When Rh3Al5 (space group P4mm) is calculated with r2SCAN+SOC, the volume is 14.6 Å³ per atom.

We ran HSEsol on Nb5Mo (space group Cmmm) and found that its volume is 17.0 Å³ per atom.

We ran PET-OMat-S+D3(BJ) (machine-learned potential) on Sr2SCl2 (space group R-3m) and found that its volume is 29.3 Å³ per atom.

When Nb8AlGaGe2 (space group P422) is calculated with PET-MAD-S 1.6 (machine-learned potential), the volume is 17.1 Å³ per atom.

We ran r2SCAN+rVV10 on chalcopyrite ZnGeAs2 and found that its volume is 22.3 Å³ per atom. Measurements on it find a volume of 22.40 Å³/atom (diffraction).

When Sn2Ge7Si3 (space group P3m1) is calculated with GFN1-xTB (tight binding), the volume is 24.8 Å³ per atom.

We ran r²SCAN on In3B2AsSb4 (space group R3m) and found that its volume is 26.8 Å³ per atom.

When Sc2MnAuC (space group P4/mmm) (P = 4 GPa) is calculated with HSE06 (remark: not the ground state), the volume is 15.9 Å³ per atom.

When Cd4SSe2Te (space group P-4m2) is calculated with r²SCAN, the volume is 29.4 Å³ per atom.

We ran HSE06 on NaBaLaBr6 (space group P3) and found that its volume is 31.0 Å³ per atom.

We ran PBEsol on Sb2O5 (space group Fdd2) ((001) plane strained biaxially by +1%) and found that its volume is 14.4 Å³ per atom. As measured, unstrained Sb2O5 (C2/c) has a volume of 11.37 Å³/atom (diffraction).

We ran PBEsol+D3(BJ) on BiSF (space group P3m1) (remark: doubtful: it relaxed to a cell whose proportions differ from the given one's by over 8%) and found that its volume is 18.5 Å³ per atom.